Simulation summary

formula & symmetry & case & method & remark & mean atomic volume [Å³ per atom] & lab value \\
\hline
TiVRh & P2/c & -1.5% biaxial strain in the (001) plane & r2SCAN meta-GGA & - & 14 & - \\
PdCu₅ & P6̄2m & - & HISS & - & 13 & - \\
BaAg₂ZnSi & Imm2 & - & r2SCAN meta-GGA & - & 23 & - \\
NbMn₃Pd₁₂ & P4/mmm & - & SevenNet-0 (machine-learned potential) & - & 15 & - \\
AuGaS₂ & I4̄2d & - & HSE06 hybrid DFT & doubtful: two programs disagree under PBEsol & 21 & - \\
UGeS & I4/mmm & - & HSE06 hybrid DFT & - & 21 & UGeS (P4/nmm): volume 20.11 Å³/atom (diffraction) \\
Sn₃SiC₄ & P6̄m2 & - & r²SCAN+rVV10 & - & 16 & - \\
Ta₃NbMo₂ & I4/mmm & -0.5% biaxial strain in the (001) plane & r2SCAN meta-GGA & - & 17 & - \\
Mn3Cu5 & P2/m & - & MACE-MPA-0 (machine-learned potential) & - & 13 & - \\
Hf3Zr3PdSb2 & P-62m & +4.5% biaxial strain in the (0001) plane & DFT (PBEsol) & - & 22 & - \\
Rb2LiAuH6 & I4/mmm & - & PET-OMat-S (machine-learned potential) & - & 17 & - \\
BNH₅I & Cmc2₁ & - & DFT-LDA & - & 11 & - \\
Pb4CdS3Se2 & I4/mmm & - & r2SCAN meta-GGA & - & 27 & - \\
AuCu2GaS4 & I-42m & +2% biaxial strain in the (001) plane & PET-OMat-S (machine-learned potential) & - & 20 & - \\
Ca₂CeAgS₄ & P2/m & - & MACE-MPA-0 (machine-learned potential) & - & 23 & - \\
BaCuSb & P6₃/mmc & +0.5% biaxial strain in the (10-10) plane & DFT (PBEsol) & - & 28 & - \\
Cu₃Ge & I4/mmm & - & DFT (PBEsol) & - & 12 & - \\
CdSiN₂ & I4̄2d & -2.4% biaxial strain in the (001) plane & DFT (PBEsol) & - & 12 & - \\
K2NiF4-type Sr₂SnO₄ & I4/mmm & at 6 GPa & rigid-ion Morse (force field) & - & 14 & - \\
SbSeI & P63mc & - & r²SCAN+D3(BJ) & - & 33 & SbSeI (Pnma): volume 31.15 Å³/atom (diffraction) \\
Mg4Nb2S9 & P63/m & - & r2SCAN meta-GGA & - & 21 & - \\
C₆H₁₈BGaO & P2₁/c & - & optB88-vdW & doubtful: the cell isn't fully relaxed & 9 & volume 9.26 Å³/atom (190 K, diffraction) \\
Ca5Au4Mg & P4/mmm & - & r2SCAN meta-GGA & - & 25 & - \\
BaGeBr₆ & Fm3̄m & - & PET-MAD-S 1.6 (machine-learned potential) & - & 45 & - \\
Au₂CdGeSe₄ & Amm2 & - & DFT (PBEsol) & - & 26 & - \\
BaGe₇P₁₂ & R3̄ & +1% biaxial strain in the (0001) plane & MACE-MPA-0 (machine-learned potential) & - & 22 & - \\
MgAl₂O₄ spinel & - & +1.5% uniaxial strain along [111] & MACE-MPA-0 (machine-learned potential) & - & 10 & unstrained MgAl2O4 (Fd-3m): volume 9.87 Å³/atom (diffraction) \\
LiBaAgHfS4 & P-42c & - & HSE06 hybrid DFT & - & 25 & - \\
Hf₂IrPdSi₂ & P2₁/m & - & DFT (PBEsol) & - & 16 & - \\
Mg2GaAl3O8 & R3m & +2.4% biaxial strain in the (10-10) plane & HSE06 hybrid DFT & - & 10 & - \\
LaAu & R-3m & - & DFT (PBEsol) & - & 29 & - \\
WRu₃ & Pm3̄m & - & rev-vdW-DF2 & - & 14 & - \\